Simulation summary

Na2Bi2Se3S (space group Imm2)
functional: DFT-LDA
calculated band gap: 0.5 eV

ordered PtIn₁.₅Ga₀.₅ (space group P-4m2), at 3 gigapascals
functional: revPBE
calculated band gap: 0.0 eV

In₃V₃N₈ (space group P-6), (0001) biaxial strain, ε = -0.8%
functional: GGA-PBE
remark: doubtful: the gap is so narrow that the bands may be crossed or inverted
calculated band gap: 0.1 eV

SmSbTe (space group P4/nmm), applied [110]–[001] shear of +1.5%
functional: WC
calculated band gap: 0.0 eV

ordered Si₀.₅Ge₀.₅NF (space group Cmmm), at 6 gigapascals
functional: GW (G0W0 from PBE)
calculated band gap: 3.2 eV

HfZr₅N₆ (space group P2/m), (001) biaxial strain, ε = -1.2%
functional: r²SCAN
calculated band gap: 0.0 eV

HFeSe₂ (space group P-1)
functional: GGA-PBEsol
calculated band gap: 0.0 eV

ScVSiGe (space group Pmc2₁), -2.4% biaxial (100) strain at constant perpendicular cell length
functional: GGA-PBEsol
calculated band gap: 0.0 eV

β-Si₃N₄, initialized in the P63/m phase
functional: GLLB-SC
calculated band gap: 7.2 eV
experiment: Si3N4 (amorphous): band gap 5.0 eV (stoichiometric)

PtPdAu₂ (space group P2/m), ε_[001] = +1.5%, uniaxial
functional: rev-vdW-DF2
calculated band gap: 0.0 eV

SiSSe (space group P3m1), applied [1-100]–[0001] shear of +0.75%
functional: GW (G0W0 from PBE)
calculated band gap: 1.4 eV

CrSi2-type TaGe₂
functional: revTPSS
calculated band gap: 0.0 eV
experiment: band gap 0 eV (C40, a metal, no gap)

CdNi₂Cl₆, two-dimensional (2D) nanosheet, with the lattice vectors of MnNi₂Cl₆
functional: HSE
calculated band gap: 4.3 eV

HfWO₅ (space group I4mm)
functional: HSE06@PBE
calculated band gap: 3.3 eV

NaBiSeTe (space group P3m1)
functional: HSE
calculated band gap: 1.2 eV

W2MoO9 (space group Cmmm)
functional: HSE06@PBE
calculated band gap: 1.8 eV

hexagonal close-packed Lu, at 6 gigapascals
functional: r²SCAN
calculated band gap: 0.0 eV
experiment: Lu (P63/mmc) at ambient pressure: band gap 0 eV (a metal, no gap)

ordered Sc₀.₅In₀.₅N (space group P4/mmm), ε_[001] = +2%, uniaxial
functional: WC
calculated band gap: 0.5 eV

ordered In₀.₅Al₀.₅As₀.₅Sb₀.₅ (space group Pmm2), +1% biaxial (001) strain at constant perpendicular cell length
functional: HSE
calculated band gap: 0.5 eV

HgBa₂CuO₄ (space group P4/mmm)
functional: DFT-LDA
calculated band gap: 0.0 eV

rock-salt CsI, (001) biaxial strain, ε = -1.5%
functional: HSE06@PBE
calculated band gap: 5.0 eV
experiment: unstrained CsI (Pm-3m): band gap 6.4 eV

KNaFeF₄ (space group I4mm), at 6 gigapascals
functional: GGA-PBEsol
calculated band gap: 0.2 eV

K₃NbO₈ (space group I-42m), (100) biaxial strain, ε = +1.2%
functional: GGA-PBE
calculated band gap: 2.9 eV

CoNiSn₂ (space group Pmc2₁), with the lattice vectors of CoNiGe₂
functional: GGA-PBEsol
calculated band gap: 0.0 eV

HfGeTi₂O₈ (space group Pmm2), (001) biaxial strain, ε = -1%
functional: HSE
calculated band gap: 4.1 eV

K₄AgAuBi₂ (space group C2/m)
functional: r²SCAN
calculated band gap: 1.3 eV

ordered MoSe₁.₇₅S₀.₂₅, two-dimensional (2D) nanosheet, ε_biax = +1% in plane
functional: PW91
calculated band gap: 1.5 eV

GaNO₄ (space group I-4)
functional: GGA-PBEsol
calculated band gap: 4.2 eV

KBBF (KBe₂BO₃F₂) (space group R32), (0001) biaxial strain, ε = -2.25%
functional: GGA-PBE
calculated band gap: 5.9 eV
experiment: unstrained KBe2BO3F2 (R32): optical gap 8.43 eV (UV absorption edge)

ordered K₀.₅Li₀.₅Se (space group P6₃/mmc), with the lattice vectors of KLiS₂
functional: GGA-PBEsol
calculated band gap: 0.0 eV

LiF (space group Fm-3m)
functional: GW (G0W0 from LDA)
calculated band gap: 14.1 eV
experiment: band gap 13.6 eV (direct)

ordered Ta₀.₅Nb₀.₅N (space group Imm2)
functional: DFT-LDA
calculated band gap: 0.4 eV